DFT results

When scheelite-type ZrGeO4 is calculated with DFT-HSE06, the average volume per atom is 10.4 Å³ per atom. Measurements on it find a volume of 10.41 Å³/atom (diffraction).